cubic Li3Pb (Fm-3m) | WC | N(E) within ~0.2 eV of E_F 0.318 states/eV per atom | mean magnitude of the group velocity on the Fermi surface 8.353 10⁵ m/s
sinoite (disilicon dinitride oxide), +1.2% uniaxial strain along [010] | PBE | minimum optical phonon frequency ω_min at the Γ point (imaginary modes negative) 170.6 cm-1 | average electronic part of the relative permittivity 3.360 | isotropically averaged refractive index n(λ → ∞) 1.833 [measured: unstrained Si2N2O (Cmc21): refractive index = 1.855 (at 589 nm, middle principal value)]
tetragonal ordered PbS0.5Se0.5 (P4mm) | GLLB-SC | calculated E_g 1.11 eV [measured: PbS0.5Se0.5 (alloy, Fm-3m): band gap = 0.33 eV (300 K)]
Hf3S5Se, two-dimensional structure | PBEsol | lattice constant a 3.617 angstrom | unit cell dimension b 18.78 angstrom | average nearest-neighbor distance 2.538 angstrom | vertical distance between the top and bottom atoms 3.085 angstrom
SrCaAsI (Pmm2) | PET-OMAD-S (machine-learned potential) | bulk modulus B 21 GPa
rhombohedral AgLiO6Os2 (R32) | PBEsol | lattice constant a 5.284 angstrom | lattice parameter c 13.09 angstrom | density 9.304 g cm⁻³ | average nearest-neighbor distance 1.980 angstrom
shcherbinaite (vanadium pentoxide), -0.5% biaxial strain in the (100) plane | PBE | harmonic mean of the directional hole effective masses 3.210 mₑ | E(ε) − E(0) 0.204 meV/atom | mean in-plane stress (negative in compression) -0.508 GPa
monoclinic ordered Si2.5Ge0.5C2 (Cm) | PBE | formation energy per atom 0.06 eV per atom
trigonal tellurium | PBE+D4 | volume 32.6 Å³/atom [measured: volume = 33.94 Å³/atom (diffraction)]
wurtzite copper(I) chloride (P63mc), -1% biaxial strain in the (0001) plane | PW91 | minimum optical phonon frequency ω_min at the Γ point (imaginary modes negative) 35.32 cm-1
tetragonal B5CGd (P4mm) | MACE-MPA-0 (machine-learned potential) | volume 9.5 Å³/atom
CaCl2-type platinum dioxide, +2.4% biaxial strain in the (001) plane | PBE | maximum first-shell Pt–neighbour separation r_max 2.063 angstrom | out-of-plane strain ε_⊥ for the (001) orientation -1.555 %
rhombohedral N2NbRu2 (R3m) | PET-OMAD-S (machine-learned potential) (remark: doubtful: the cell's symmetry or starting geometry may have kept it from a lower structure) | volume 11.4 Å³/atom
SnSi2Ge3 (I-4m2), -3% biaxial strain in the (001) plane | PET-OMAD-S (machine-learned potential) | volume 22.7 Å³/atom
hexagonal Ga2NP (P-6m2) | PBEsol+D3(BJ) (remark: doubtful) | N(E) within ~0.2 eV of E_F 0.061 states/eV per atom
LiNbO3-type nickel titanate, -1% biaxial strain in the (0001) plane | PET-OMat-S (machine-learned potential) | E(ε) − E(0) 2.099 meV/atom | mean in-plane stress (negative in compression) -3.321 GPa
TaNbRu2Co2 (Imm2), -1.5% uniaxial strain along [010] | AM05 | N(E) within ~0.2 eV of E_F 1.363 states/eV per atom
monoclinic Ga4N6ScY (Cm) | rev-vdW-DF2 | electron effective mass m* 0.42 mₑ
hexagonal barium titanate, +2% uniaxial strain along [1-100] | PET-MAD-S 1.6 (machine-learned potential) | E(ε) − E(0) 3.642 meV/atom | uniaxial stress σ (positive in tension) 4.370 GPa
rhombohedral Mn4Ti2VW (R-3m) | AM05 | net spin moment 0.00 μB per atom
rhombohedral CCrP (R-3m) | PET-OMat-S (machine-learned potential) (remark: doubtful: it includes the strain energy of another functional's geometry) | formation energy per atom 0.44 eV per atom
orthorhombic ReW3 (Immm), -1.6% uniaxial strain along [010] | r²SCAN | N(E) within ~0.2 eV of E_F 0.575 states/eV per atom | mean magnitude of the group velocity on the Fermi surface 6.543 10⁵ m/s | E(ε) − E(0) 5.405 meV/atom | uniaxial stress σ (positive in tension) -6.752 GPa
rhombohedral ordered Sc1.5Ga0.5YN3 (R3) | PBE (remark: doubtful) | calculated E_g 1.40 eV
orthorhombic BaO7Si2Zr (Imma) | PBEsol | harmonic mean of the directional hole effective masses 1.076 mₑ
tetragonal ordered W0.5Mo0.5O3 (P4/mmm) | PET-OMAD-S (machine-learned potential) | c44 64.14 GPa
rhombohedral AgLiO6Ta2 (R3) | SevenNet-l3i5 (machine-learned potential) | minimum optical phonon frequency ω_min at the Γ point (imaginary modes negative) 70.76 cm-1
cubic AlHfPd (F-43m), on the lattice of HfAuAl | optB88-vdW | minimum optical phonon frequency ω_min at the Γ point (imaginary modes negative) 152.7 cm-1
rhombohedral ordered In0.5GaAl0.5O3 (R3) | LDA | electron effective mass m* 0.27 mₑ
orthorhombic LiMo3O4 (Cmmm), at 20 GPa | revTPSS | N(E) within ~0.2 eV of E_F 0.413 states/eV per atom
AuPb2Si2 (Aea2) | PBE | density 9.370 g cm⁻³ | average nearest-neighbor distance 2.675 angstrom | lattice constant a 6.431 angstrom | unit cell dimension b 6.274 angstrom | lattice parameter c 11.73 angstrom | mean Si-site bond distance (CN = 4) 2.605 angstrom
In3Ga2P5 (R3m), -4.5% biaxial strain in the (0001) plane | LDA | harmonic mean of the directional hole effective masses 0.166 mₑ | E(ε) − E(0) 49.45 meV/atom | mean in-plane stress (negative in compression) -8.185 GPa
trigonal Cd5O6Zn (P-3m1), at 5 GPa | LDA | calculated E_g 0.00 eV [measured: Cd5O6Zn (alloy, Fm-3m): band gap = 1.09 eV (film, ARPES)]